Calculated properties

With MACE-MPA-0 (machine-learned potential), we obtain for W3Ru2 [R-3m] (remark: doubtful: the cell is unstable against strain in DFT) an elastic constant C11 of 317.3 GPa, an elastic constant C12 of 258.4 GPa, an elastic constant C13 of 202.4 GPa, an elastic constant C33 of 418.4 GPa and an elastic constant C44 of -110.5 GPa.
In experiments on C7H12Cl6N6O6 (C2), a = 17.865, b = 8.465, c = 6.117 Å (single crystal, 295 K, single-crystal X-ray diffraction, on the paper's own axes). With r2SCAN+D3(BJ), we obtain for C7H12Cl6N6O6 [C2] (remark: doubtful) a lattice constant a of 17.31 Å.
With r2SCAN+rVV10, we obtain for L21 UNi2In (+2.4% biaxial strain in the (001) plane) a volume of 16.8 Å³ per atom.
Calculations on CaPtGa6 [P4/mmm] with MACE-MPA-0 (machine-learned potential) yield a volume of 19.7 Å³ per atom.
With DFT (PBEsol), we obtain for tetragonal PtAu8 [I4/mmm, #139] a volume of 16.8 Å³ per atom.
With B3LYP, we obtain for trigonal Ge2As2Te5 [P-3m1, #164] (+1.5% uniaxial strain along [0001], other dimensions held) a computed band gap of 1.09 eV.
With DFT (r2SCAN), we obtain for rhombohedral Nb2CoAl3 [R-3m, #166] a density of 6.124 g/cm³, a mean distance to the nearest neighbour of 2.584 Å, a lattice constant a of 5.107 Å, a lattice constant c of 11.73 Å and a mean distance from the Co site to its 6 nearest neighbours of 2.448 Å.
With MACE-MPA-0 (machine-learned potential), we obtain for orthorhombic Nb3Ru5Ni4 [Pmmm, #47] (remark: without LO-TO splitting) a top optical phonon of 216 cm⁻¹.
With DFT (PBEsol), we obtain for tetragonal Ti10Mn8FeNi [I4/mmm, #139] a computed band gap of 0.00 eV.
With DFT (r2SCAN), we obtain for monoclinic Nb10PdPt [C2/m, #12] an elastic Debye temperature of 331.2 K.
With DFT (r2SCAN), we obtain for PbScAuSe3 [P21/m] an energy of formation of -0.99 eV per atom.
With hybrid DFT (HSE06), we obtain for Zr4Ag3Pt5Sn4 [P-43m] a computed band gap of 0.00 eV.
With DFT (r2SCAN), we obtain for rhombohedral Zn7Se6Te [R3m, #160] a density of 5.338 g/cm³, a mean distance to the nearest neighbour of 2.462 Å, a lattice constant a of 4.053 Å, a lattice constant c of 69.47 Å and a mean distance from the Zn site to its 4 nearest neighbours of 2.483 Å.
Calculations on orthorhombic Mg2PbSe2Te [Cmc21, #36] (on the lattice of Mg2CdSe2Te) with hybrid DFT (HSE06) yield a computed band gap of 2.21 eV.
Calculations on monoclinic C6H3F3 [C2/c, #15] (at 6 GPa) with rVV10 (remark: without LO-TO splitting) yield a top optical phonon of 3234 cm⁻¹.
Calculations on orthorhombic Ti2Br5F [Amm2, #38] with rVV10 yield a lowest optical phonon at the zone centre (negative if imaginary) of 45.41 cm⁻¹.
Calculations on orthorhombic MgAg2SnTe3Se [Ama2, #40] with DFT (r2SCAN) yield a computed band gap of 0.24 eV.
With DFT (r2SCAN), we obtain for tetragonal Nb5MoSn2 [P-4m2, #115] (-1% biaxial strain in the (001) plane) a volume of 18.0 Å³ per atom.
Calculations on Sn2SiGeO8 [I-4m2] with DFT (r2SCAN) yield a computed smallest direct gap of 2.467 eV.
Calculations on Mg2ZnBN3 [P63/mmc] (-2.25% biaxial strain in the (0001) plane, other dimensions held) with GLLB-SC yield a hole mass (harmonic mean over directions) of 0.449 m_e.
Calculations on LuHOSe [P21/m] with HSE12s yield a mean electron mass of 1.24 electron masses.
With DFT (r2SCAN), we obtain for HfMn3Ga8 [P3m1] a volume of 16.2 Å³ per atom.
With DFT (PBEsol), we obtain for hexagonal Hf5Ge3 [P63/mcm, #193] a density of states within about 0.4 eV of the Fermi level of 0.491 states/eV per atom.
With PET-OMat-S (machine-learned potential), we obtain for tetragonal TiPtNi2Ge2 [P4mm, #99] a shear modulus (Hill average) of 49.10 GPa, a Young's modulus (Hill average) of 133.8 GPa, an elastic constant C11 of 200.7 GPa, an elastic constant C12 of 127.0 GPa, an elastic constant C13 of 138.8 GPa and an elastic constant C33 of 262.6 GPa.
With DFT (LDA), we obtain for monoclinic PdOF3 [C2/m, #12] a volume of 11.9 Å³ per atom.
Calculations on Mg6SSeTe4 [P3m1] (+2.25% shear strain between [0001] and [11-20]) with mBEEF yield a hole mass (harmonic mean over directions) of 0.659 m_e.
With BLYP, we obtain for trigonal V2Re7 [P-3m1, #164] (-2.4% biaxial strain in the (0001) plane) a density of states within about 0.2 eV of the Fermi level of 0.876 states/eV per atom, an energy relative to the unstrained cell of 23.81 meV/atom and a mean in-plane stress, positive in tension of -11.09 GPa.
With DFT (PBEsol), we obtain for V2CrMn3 [R-3m] (on the lattice of Mo2CrMn3) a computed band gap of 0.00 eV.
With DFT (PBEsol), we obtain for Al6N3As2Sb [Cm] an energy of formation of -0.57 eV per atom.
Calculations on trigonal Sn6Ge5Si [P3m1, #156] (-0.8% biaxial strain in the (0001) plane) with DFT (r2SCAN) yield a lattice constant a of 4.267 Å, a lattice constant c of 21.52 Å, a density of 5.402 g/cm³, a mean distance to the nearest neighbour of 2.606 Å, a shortest distance from Ge to its first shell of neighbours of 2.493 Å and a longest distance from Ge to its first shell of neighbours of 2.658 Å.
With DFT (PBEsol), we obtain for hexagonal Cr3AlN2 [P63/mmc, #194] an energy of formation of -0.44 eV per atom.
With hybrid DFT (HSE06), we obtain for tetragonal SrLaRu2Si2 [P4mm, #99] a density of states within about 0.2 eV of the Fermi level of 0.495 states/eV per atom, a shear modulus (Hill average) of 37.55 GPa, a Young's modulus (Hill average) of 87.81 GPa, an elastic constant C11 of 190.1 GPa, an elastic constant C12 of 61.19 GPa and an elastic constant C13 of 22.06 GPa.